Simulation summary

Calculations on ThTe2I2 (space group C2/m) with r²SCAN+rVV10 (remark: without LO-TO splitting) yield a maximum zone-center phonon frequency (no LO-TO splitting) of 205 cm⁻¹. With DFT (r2SCAN), we obtain for IrAlLaO$_6$ (space group P$\bar{3}$1c) (remark: without LO-TO splitting) a maximum zone-center phonon frequency (no LO-TO splitting) of 748 cm⁻¹. Calculations on C54-TiSi$_2$ with DFT (r2SCAN) (remark: without LO-TO splitting) yield a maximum zone-center phonon frequency (no LO-TO splitting) of 443 cm⁻¹. With DFT (r2SCAN), we obtain for Ag3SF (space group R3) (remark: without LO-TO splitting) a maximum zone-center phonon frequency (no LO-TO splitting) of 291 cm⁻¹. With DFT (r2SCAN), we obtain for Sr$_3$P$_3$N$_7$ (space group P2/c) (remark: without LO-TO splitting) a maximum zone-center phonon frequency (no LO-TO splitting) of 1104 cm⁻¹. Calculations on C16H14FeN6S4 (space group P-1) with r²SCAN+rVV10 (remark: without LO-TO splitting) yield a maximum zone-center phonon frequency (no LO-TO splitting) of 3331 cm⁻¹. With r²SCAN+rVV10, we obtain for PtK$_4$As$_2$ (space group R$\bar{3}$m) (remark: without LO-TO splitting) a maximum zone-center phonon frequency (no LO-TO splitting) of 268 cm⁻¹. Calculations on β-Sr2SiO4 (space group P21/c) with DFT (r2SCAN) (remark: without LO-TO splitting) yield a maximum zone-center phonon frequency (no LO-TO splitting) of 970 cm⁻¹. Calculations on CoBiSr$_2$O$_6$ (space group I4/m) with r²SCAN+U (remark: has imaginary modes; without LO-TO splitting) yield a maximum zone-center phonon frequency (no LO-TO splitting) of 657 cm⁻¹. Calculations on ordered Mg$_{0.5}$Cd$_{0.5}$Te (space group P$\bar{4}$m2) with r²SCAN+rVV10 (remark: without LO-TO splitting) yield a maximum zone-center phonon frequency (no LO-TO splitting) of 260 cm⁻¹. In experiments on CuSbS2 (chalcostibite, Pnma), the highest zone-centre phonon is 335 cm⁻¹ (film, Raman). With r²SCAN+rVV10, we obtain for CuSbS$_2$ (space group Pnma) (remark: has imaginary modes; without LO-TO splitting) a maximum zone-center phonon frequency (no LO-TO splitting) of 341 cm⁻¹. With r²SCAN+rVV10, we obtain for ordered HgTe$_{0.75}$S$_{0.25}$ (space group P$\bar{4}$m2) (remark: has imaginary modes; without LO-TO splitting) a maximum zone-center phonon frequency (no LO-TO splitting) of 214 cm⁻¹.